First-principles data

[GGA-PBEsol] L10 VPt, +2% [001] uniaxial strain: DOS within ~0.2 eV of E_F = 0.710 states/eV per atom, ⟨v_F⟩ = 4.612 10⁵ m/s, energy difference ΔE with respect to the unstrained lattice = 6.074 meV atom⁻¹, σ (uniaxial, tension positive) = 7.295 GPa
[MS-PBEl] Pt4GaSi (#123): heat of formation = -0.66 eV/atom
[PET-MAD-S 1.6 (machine-learned potential)] Na3Li3TePo2 (Imm2): heat of formation = -1.02 eV/atom
[GGA-PBEsol] SrZrO3 (#167) (remark: without LO-TO splitting): highest-frequency Γ mode without LO–TO splitting = 793 cm⁻¹
[r²SCAN] Na6H4IBr (#12): V/N = 20.0 Å3/atom
[MACE-MPA-0 (machine-learned potential)] ordered In0.5Ga2.5Te2 (#8): bulk elastic modulus = 27 GPa
[r²SCAN] ordered CdS0.5Se0.25Te0.25 (#160), +0.75% [1-100] uniaxial strain: computed minimum direct energy gap = 0.320 eV
[PET-MAD-S 1.6 (machine-learned potential)] Hf2AgCu (#99): Voigt–Reuss–Hill shear modulus = 52.09 GPa, isotropic Young's modulus in the Voigt–Reuss–Hill (VRH) scheme = 136.8 GPa, second-order elastic constant C11 = 162.6 GPa, second-order elastic constant C12 = 107.0 GPa, second-order elastic constant C13 = 99.75 GPa, second-order elastic constant C33 = 159.8 GPa
[HISS+SOC] MgTa3C (Pm-3m): computed bandgap = 0.00 eV
[GGA-PBEsol] ZrNi2Cu (I4/mmm): bulk elastic modulus = 176 GPa
[GGA-PBEsol] In5As3SO2 (#25), +0.8% [100] uniaxial strain (remark: without LO-TO splitting): highest-frequency Γ mode without LO–TO splitting = 498 cm⁻¹
[RPA@r2SCAN] VPd (#123): heat of formation = -0.26 eV/atom
[LDA] Ba2AlTaO6 (#225), pressurized to 4 GPa: V/N = 11.9 Å3/atom
[r²SCAN] Hf2Sn (Cmmm), +1% biaxial strain in the (100) plane: first-shell Hf bond distance (max.) = 3.309 Å, lattice strain Δd/d_0 of the (100) planes = -1.116 %
[M06] Mg5CdO6 (#10), lattice fixed to that of Mg5ZnO6: computed minimum direct energy gap = 6.037 eV
[SevenNet-0 (machine-learned potential)] Sn5S2Te3 (Cm) (remark: without LO-TO splitting): highest-frequency Γ mode without LO–TO splitting = 197 cm⁻¹
[r²SCAN] Al2NP (#156), under biaxial strain of -1% in the (0001) plane (remark: doubtful: the gap is so narrow that the bands may be crossed or inverted): computed minimum direct energy gap = 0.096 eV
[AM05] Au2CoSnS4 (#121) (remark: doubtful: it includes the strain energy of another functional's geometry): heat of formation = -0.05 eV/atom
[r²SCAN] V8Au (#139), under biaxial strain of -1% in the (001) plane: V/N = 13.5 Å3/atom
[GGA-PBEsol] ordered Cs1.5Rb0.5S (#115), pressurized to 0.5 GPa: min. optical phonon freq. at Γ (imag. as negative) = 41.09 cm⁻¹, average electronic part of the relative permittivity = 3.613, mean long-wavelength refractive index = 1.901, birefringence (n_e − n_o) = -0.001
[GGA-PBEsol] Ba6TiO8 (#225): heat of formation = -2.76 eV/atom
[PET-OMat-S (machine-learned potential)] Al6As5Sb (P-4m2): heat of formation = -0.41 eV/atom
[GGA-PBEsol] gray tin (Sn), under biaxial strain of +0.5% in the (110) plane: DOS within ~0.2 eV of E_F = 0.074 states/eV per atom, energy difference ΔE with respect to the unstrained lattice = 0.390 meV atom⁻¹, mean in-plane normal stress in the tension-positive convention = 0.371 GPa
[MACE-MPA-0 (machine-learned potential)] SrSi4O9 (#5): bulk elastic modulus = 146 GPa
[LDA] K2PbSnP2 (#156): bulk elastic modulus = 32 GPa
[HSE06+D3(BJ)] Sc2N (R-3m): min. optical phonon freq. at Γ (imag. as negative) = 63.66 cm⁻¹
[PET-OMAD-S (machine-learned potential)] ZrV5N6 (#164): min. optical phonon freq. at Γ (imag. as negative) = -188.1 cm⁻¹
[OFR2] Lu3Zr2N4 (#164): DOS within ~0.2 eV of E_F = 0.380 states/eV per atom
[HSE] NbAgAu (#194): V/N = 17.1 Å3/atom
[HSE] PbRuTeO6 (#149): net magnetic moment μ = 0.22 Bohr magnetons per atom
[PET-OMat-S (machine-learned potential)] NiAg (R-3m): second-order elastic constant C44 = 31.55 GPa, Hill-averaged Poisson ratio = 0.356, longitudinal sound velocity v_l (polycrystalline) = 4.298 km s⁻¹, transverse wave speed c_T in a polycrystalline solid = 2.035 km s⁻¹, Θ_D (elastic) = 280.6 K
[PET-OMAD-S (machine-learned potential)] rhombohedral Al4C3, under biaxial strain of +1.5% in the (11-20) plane: V/N = 11.7 Å3/atom; vs measured: unstrained Al4C3 (R-3m): volume 11.42 Å³/atom (diffraction)